DFT results

1. Fe-Co-Pd-Ni compound Fe3CoPdNi (P4mm): PET-OMat-S (machine-learned potential) (remark: without LO-TO splitting) highest zone-center phonon 249 cm⁻¹
2. rutile magnesium difluoride (P4_2/mnm), external pressure of 2.5 GPa: GW (G0W0 from PBE) calculated band gap 11.7 eV; vs measured: MgF2 (P42/mnm) at ambient pressure: band gap = 12.4 eV (reflectance)